First-principles data

## PdKF₆ (R-3m), uniaxial strain ε = -3.6% along [1-100]
PBEsol results
atomic volume: 14 Å^3/atom

## C₅H₄N₂O₂ (P2₁/m), at p = 1 GPa
r²SCAN+D3(BJ) results
atomic volume: 9 Å^3/atom
measured: C5H4N2O2 (P21/m) at ambient pressure: volume 10.17 Å³/atom (293 K, diffraction)

## PtSr₂H₄ (I4/mmm)
PBEsol results
atomic volume: 14 Å^3/atom

## Ga₄Ba₃Ge₂ (C2/m)
PBEsol results
atomic volume: 28 Å^3/atom

## Ti₂Se₃ (R-3m)
GFN1-xTB (tight binding) results
atomic volume: 20 Å^3/atom

## ordered AgIn₀.₂₅Ga₀.₂₅Al₀.₅S₂ (Amm2)
r2SCAN results
atomic volume: 22 Å^3/atom

## Co₂TaB₄ (Immm)
HSE12 results
atomic volume: 8 Å^3/atom

## HfSiO₄ (hafnium orthosilicate) (I4₁/amd), uniaxial strain ε = -0.75% along [110]
r2SCAN results
atomic volume: 11 Å^3/atom
measured: unstrained HfSiO4 (I41/amd): volume 10.73 Å³/atom (diffraction)

## Sn₄CuAg₄Au (Pm)
PBEsol results
atomic volume: 21 Å^3/atom

## Ta2HfS2Se4 (P3m1), at 1 GPa
r²SCAN+D3(BJ) results
atomic volume: 22 Å^3/atom

## L12 Rh₃V
CHGNet 0.3.0 (machine-learned potential) results
atomic volume: 14 Å^3/atom
measured: volume 13.55 Å³/atom (diffraction)

## VSc₂PO₈ (I-4m2)
PET-OMat-S (machine-learned potential) results
atomic volume: 12 Å^3/atom

## PbMgSe₂ (C2/m)
LDA results
atomic volume: 24 Å^3/atom

## CuCN (cuprous cyanide) (P6mm)
BLYP results
remark: doubtful: it relaxed to a cell whose proportions differ from the given one's by over 8%
atomic volume: 20 Å^3/atom

## WMgCd₂O₆ (P2₁/c)
SevenNet-l3i5 (machine-learned potential) results
atomic volume: 12 Å^3/atom

## Ru₃VNbSi₂ (R3m), (0001)-plane biaxial strain: +2%
SevenNet-0 (machine-learned potential) results
atomic volume: 15 Å^3/atom